Calculated properties

orthorhombic In2AlP2As (Imm2), ε = -3% along [010], all other strain components zero
functional: GLLB-SC
hole mass (harmonic mean over directions): 0.265 m_e

rhombohedral LaGaO3 (R-3c)
functional: DFT-LDA
hole mass (harmonic mean over directions): 1.360 m_e

rhombohedral ScBiO3 (R3c)
functional: MACE-MPA-0+D3(BJ) (machine-learned potential)
volume: 13.8 Å³ per atom
expt.: ScBiO3 (C2): volume 13.73 Å³/atom (diffraction)

monoclinic CrMnV2O7 (C2)
functional: SevenNet-l3i5 (machine-learned potential)
lowest optical phonon at the zone centre (negative if imaginary): -1016 cm⁻¹

rhombohedral Ti2Si3C5 (R3m)
functional: MACE-MPA-0 (machine-learned potential)
remark: without LO-TO splitting
highest zone-center phonon: 763 cm⁻¹

hexagonal YSeH (P-6m2), +1% biaxial strain parallel to (0001)
functional: revPBE
hole mass (harmonic mean over directions): 0.224 m_e
energy relative to the unstrained cell: 1.640 meV/atom
mean in-plane stress, positive in tension: 1.882 GPa

trigonal Cs2AuScCl6 (P-3m1)
functional: PET-OMat-S (machine-learned potential)
formation energy: -1.84 eV per atom

Re3MoO12 (P4/mmm)
functional: PET-OMAD-S (machine-learned potential)
shear modulus (Hill average): 128.6 GPa
Young's modulus (Hill average): 327.1 GPa
elastic constant C11: 621.4 GPa
elastic constant C12: 47.79 GPa
elastic constant C13: 47.30 GPa
elastic constant C33: 626.8 GPa

monoclinic HfWSi2O8 (C2/m)
functional: DFT-LDA
remark: doubtful: it includes the strain energy of another functional's geometry
formation energy: -2.90 eV per atom

orthorhombic HfVO4 (Cmmm), ε = -1.5% along [001], all other strain components zero
functional: PET-OMat-S (machine-learned potential)
energy relative to the unstrained cell: 3.548 meV/atom
uniaxial stress, positive in tension: -6.635 GPa

Co2FeAl (Fm-3m)
functional: PW91
magnetic moment: 1.24 μB per atom
expt.: saturation moment per atom 1.317 μB

rhombohedral ordered HTa0.5Nb0.5O3 (R3)
functional: DFT (PBEsol)
hole mass (harmonic mean over directions): 0.890 m_e